Computed values

DFT (PBEsol) run on ordered Hg0.5Mg0.5S [No. 156] finished: volume per atom = 24 Å3/atom
DFT (PBE) run on TbCr6Ge6 (terbium chromium germanide) [No. 191] finished: volume per atom = 14 Å3/atom
rev-vdW-DF2 run on brucite-type CdH2O2, +4.5% uniaxial strain along [11-20] finished: volume per atom = 10 Å3/atom; vs expt.: unstrained CdH2O2 (Cm): volume 9.85 Å³/atom (diffraction)
r2SCAN meta-GGA run on Re-Ag compound ReAg [No. 65] finished: volume per atom = 16 Å3/atom
DFT (PBEsol) run on Sc2InN3 (scandium indium nitride) [No. 164] finished: volume per atom = 12 Å3/atom
EAM (force field) run on Fe-Pt-Ni compound FePtNi6 [No. 25], +1% biaxial strain in the (010) plane finished: volume per atom = 11 Å3/atom
DFT (PBEsol) run on PdNiSi [F-43m] finished: volume per atom = 14 Å3/atom
DFT-LDA run on Ga3PAs2 [No. 156], P3m1 order with 33% unlike pairs finished: volume per atom = 22 Å3/atom